Calculated properties

Bi2Se3 (space group C2/m, no. 12); G0W0 with spin-orbit coupling; calculated band gap: 0.9 eV; vs measured: Bi2Se3 (R-3m): optical gap 0.29 eV (295 K, onset of interband absorption in infrared transmittance)